DFT results

rhombohedral MgRuO₃ (R-3, #148) / SevenNet-l3i5 (machine-learned potential) / arithmetic mean of the Voigt and Reuss shear moduli: 45.80 GPa / Hill Young's modulus EH: 125.0 GPa / elastic modulus C11: 210.7 GPa / elastic modulus C12: 139.0 GPa / elastic modulus C13: 122.9 GPa / elastic modulus C33: 195.7 GPa
BiSbTe3, sheet / DFT (PBEsol) / EA: 4.39 eV
monoclinic FeCo₂ (C2/m, #12), +1.5% isotropic strain within the (001) plane / SevenNet-0 (machine-learned potential) / V/N: 10.8 Å³ per atom
tetragonal YBaCuFeO₅ (P4mm, #99), ε_[001] = +1.5%, uniaxial / revPBE / net spin moment: 0.48 μB/atom
cubic AuZn₃ (Pm-3m, #221) / DFT (PBEsol) / V/N: 14.6 Å³ per atom [experiment: AuZn3 (Pm-3n): volume = 15.43 Å³/atom (diffraction)]
NdRh3C (Pm-3m), -0.75% biaxial strain in the (001) plane / DFT (r2SCAN) / V/N: 14.8 Å³ per atom
MnAl2O4 spinel (Fd-3m) / DFT (r2SCAN) (remark: not the ground state) / highest spin magnetic moment among all atomic sites: 4.460 μB [experiment: ordered moment = 3.91 μB (cubic, for Mn, 4.2 K)]
Mg2Zn3O5 (R3m) / rigid-ion Morse (force field) (remark: without LO-TO splitting) / maximum zone-center phonon frequency (no LO-TO splitting): 710 cm^-1
trigonal Sn₃S₅Se (P3m1, #156) / SCAN / calculated direct gap Eg,dir: 1.518 eV
LiNbO3-type zinc tin trioxide (R3c, #161) / DFT (PBEsol) / harmonic mean of the directional hole effective masses: 2.201 m₀
monoclinic AuCu₇O₄ (P2/m, #10) / DFT (PBEsol) / ΔEf: -0.35 eV atom⁻¹
tetragonal SrTiO3 (I4/mcm) / DFT (PBE) / mean electronic dielectric constant ε∞: 6.348 / polarization-averaged long-wavelength refractive index: 2.519 [experiment: SrTiO3 (Pm-3m): electronic permittivity = 6.2 (from n squared), refractive index = 2.409 (single crystal, at 589 nm, Verneuil boule)]
monoclinic Li₂NiZrS₄ (P2/m, #10) / DFT (PBEsol) / mean distance between the zirconium site and the 6 closest atoms: 2.550 Å
tetragonal Ba₂S₃ (I4₁md, #109), ε_[001] = +1.5%, uniaxial / DFT (PBEsol) / harmonic mean of the directional hole effective masses: 1.200 m₀ / E(ε) − E(0): 1.059 meV per atom / uniaxial normal stress (compression negative): 0.835 GPa
monoclinic ordered Hf₀.₅Ti₀.₅O₂ (P2₁, #4) / SCAN (remark: doubtful) / harmonic mean of the directional hole effective masses: 3.279 m₀
trigonal Cd₅MgS₅Se (P31m, #157) / DFT (r2SCAN) / ΔEf: -0.95 eV atom⁻¹
rhombohedral ordered Sn₀.₂Si₀.₃Ge₀.₅ (R3m, #160) / GFN1-xTB (tight binding) / elastic modulus C44: 25.62 GPa / ν_VRH: 0.307 / Vickers hardness (empirical model): 4.560 GPa / aggregate compressional wave velocity VP: 4.874 km/s / speed of sound (shear waves, polycrystal): 2.571 km/s / elastic-constant Debye temperature TD: 293.1 K
orthorhombic NaTlZn₂F₆ (Pmm2, #25), pressurized to 5 GPa / PET-OMat-S (machine-learned potential) / V/N: 13.3 Å³ per atom
WC-type molybdenum monophosphide, -3% isotropic strain within the (10-10) plane / vdW-DF-cx / V/N: 13.9 Å³ per atom [experiment: unstrained MoP (P-6m2): volume = 14.35 Å³/atom (diffraction)]
HfSn2S3Se3 (Cm) / GLLB-SC / electron effective mass m*: 0.75 m₀
orthorhombic Au₃PdCu₄Sn₄ (Amm2, #38), uniaxial [100] strain of -2.25%, laterally clamped / DFT (PBEsol) / calculated E_gap: 0.00 eV
hexagonal indium mononitride, ε_[0001] = +3%, uniaxial / DFT (PBE) / average transverse strain: -0.712 %
monoclinic Ga₂AlAs₃ (Cm, #8) / MACE-MPA-0 (machine-learned potential) / V/N: 23.6 Å³ per atom
zinc blende indium monoarsenide, uniaxial [111] strain of +1.5%, laterally clamped / DFT (PBE) (remark: without LO-TO splitting) / maximum zone-center phonon frequency (no LO-TO splitting): 198 cm^-1 [experiment: unstrained InAs (F-43m): highest zone-centre phonon = 214.8 cm⁻¹]
tetragonal CoNiZnSn (P4mm, #99), -2.4% isotropic strain within the (001) plane / PET-OMat-S (machine-learned potential) / V/N: 13.7 Å³ per atom
ZnHg3SeTe3 (P4/mmm) / DFT (PBEsol) / calculated density: 9.315 g/cm^3 / ⟨dNN⟩: 2.923 Å / unit-cell parameter a: 5.846 Å / c: 5.889 Å / mean distance between the zinc site and the 6 closest atoms: 2.930 Å
trigonal ordered In₀.₅Sc₀.₅N (P3m1, #156) / DFT (LDA) / electron effective mass m*: 0.22 m₀
tetragonal PbTiO₂S (P4mm, #99) / PW91 / V/N: 17.1 Å³ per atom
trigonal ordered Cd₀.₅Zn₀.₅S₀.₇₅Te₀.₂₅ (P3m1, #156) / Stillinger-Weber (force field) / V/N: 24.2 Å³ per atom
cubic AlSb (aluminium antimonide) (F-43m, #216) / PBE+D3(BJ) / calculated direct gap Eg,dir: 1.603 eV [experiment: smallest direct gap = 2.3 eV]
trigonal ordered InTe₀.₂₅Se₀.₂₅S₀.₅ (P3m1, #156) / DFT (LDA) / lowest optical-branch frequency at the BZ center (negative for an imaginary mode): 22.93 cm^-1
tetragonal RhPtTi₂ (P4/mmm, #123) / DFT (PBEsol) (remark: without LO-TO splitting) / maximum zone-center phonon frequency (no LO-TO splitting): 324 cm^-1